1. MnCl2 (manganese chloride) (space group C2/m, no. 12), under uniaxial strain of -1% in the [100] direction: vdW-DF-cx largest spin moment on one atom 4.563 μB, energy relative to the unstrained cell 0.348 meV/atom, uniaxial stress, positive in tension -0.521 GPa
2. LaBi2FeO6 (space group R3), at 20 GPa: DFT (PBEsol) largest spin moment on one atom 3.865 μB
3. IrMn (space group P4/mmm): DFT (PBE) (remark: doubtful) largest spin moment on one atom 1.175 μB
4. Cu4SbCo3O8 (space group R-3m): PBE+U largest spin moment on one atom 2.660 μB
5. VBr3 (vanadium(III) bromide), atomically thin sheet, strained +0.5% along both in-plane axes: PBE+U largest spin moment on one atom 2.134 μB
6. MnAlP2S6, sheet: DFT (PBEsol) largest spin moment on one atom 3.784 μB
7. O3-type sodium chromium disulfide (space group R-3m, no. 166), -3% isotropic strain within the (0001) plane: r2SCAN meta-GGA largest spin moment on one atom 2.808 μB, energy relative to the unstrained cell 17.91 meV/atom, mean in-plane stress, positive in tension -5.286 GPa [observed: unstrained NaCrS2 (O3-type layered, rhombohedral, R-3m): ordered moment 3 μB (for Cr, quoted experimental value)]
8. Na3Cr4O8 (space group Pmmn, no. 59): r2SCAN meta-GGA largest spin moment on one atom 2.750 μB
9. ordered ReS0.25Te1.75 (space group P3m1, no. 156): HSE06 hybrid DFT largest spin moment on one atom 1.168 μB
10. rokühnite (H4FeO2Cl2), +0.5% isotropic strain within the (010) plane: PBEsol+U largest spin moment on one atom 3.775 μB
11. Mn2OS (space group P2_1/m, no. 11), -0.8% isotropic strain within the (100) plane: DFT (PBEsol) largest spin moment on one atom 3.940 μB, energy relative to the unstrained cell 1.063 meV/atom, mean in-plane stress, positive in tension -1.486 GPa
12. V9Ru2Ni2Ge (space group I4/mcm): DFT (PBE) largest spin moment on one atom 0.000 μB
13. rutile NiF2 (space group P42/mnm): DFT (PBEsol) largest spin moment on one atom 1.589 μB [observed: ordered moment 1.99 μB (rutile, powder, for Ni, neutron diffraction)]
14. NaVS2 (space group C2/m, no. 12), ε_biax = +4.5% in the (001) plane, all other strains zero: DFT (PBEsol) largest spin moment on one atom 1.677 μB, energy relative to the unstrained cell 28.17 meV/atom, mean in-plane stress, positive in tension 5.317 GPa
15. Fe (iron) (space group Fm-3m, no. 225), collinear AFM, moments changing sign from one (001) plane to the next: DFT (PBEsol) (remark: doubtful) largest spin moment on one atom 1.277 μB [observed: Fe (γ, Fm-3m): ordered moment 0.7 μB (for Fe, neutron diffraction)]
16. Ba4AuMnO6 (space group Cmcm, no. 63): PBE+U largest spin moment on one atom 4.180 μB
17. MgMn7O8 (space group Cm, no. 8): r2SCAN meta-GGA largest spin moment on one atom 4.420 μB
18. TiVO3 (space group R-3, no. 148): DFT (PBE) largest spin moment on one atom 1.568 μB
19. MnZnGeO4 (space group Pnma, no. 62): PBE+U largest spin moment on one atom 4.640 μB
20. Ti3Co20B6 (space group Fm-3m): DFT (PBE) largest spin moment on one atom 1.080 μB
21. Ru2MnO6 (space group R-3m): r2SCAN meta-GGA largest spin moment on one atom 4.580 μB
22. LaTiAl2O6 (space group I-42m, no. 121): SCAN largest spin moment on one atom 0.907 μB
23. Sr5V4O15 (space group P-3m1, no. 164): PBE+U largest spin moment on one atom 0.000 μB
24. MnZn4 (space group Im-3m, no. 229): DFT (PBEsol) (remark: not the ground state) largest spin moment on one atom 2.776 μB
25. MnCuV2O7 (space group C2, no. 5): DFT (PBE) largest spin moment on one atom 3.100 μB
26. LaNdFeO4 (space group I4mm, no. 107): r2SCAN meta-GGA largest spin moment on one atom 3.378 μB
27. Sr2FeP2O8 (space group C2/m, no. 12): PBE+U largest spin moment on one atom 3.750 μB
28. KCo3F10 (space group Pma2, no. 28): r2SCAN meta-GGA largest spin moment on one atom 3.190 μB
29. SrY2CoO5 (space group Immm), spins alternating (110) planes: DFT (PBEsol) largest spin moment on one atom 2.115 μB, energy relative to the ferromagnetic start 214.4 meV per Co atom
30. V4MnSb2 (space group I4/mcm, no. 140): DFT (PBE) largest spin moment on one atom 0.000 μB
31. Na2V2O5F2 (space group C2/c, no. 15): r2SCAN meta-GGA largest spin moment on one atom 0.000 μB
32. Ba5Fe2V3O14 (space group P-3m1, no. 164): PBE+U largest spin moment on one atom 4.140 μB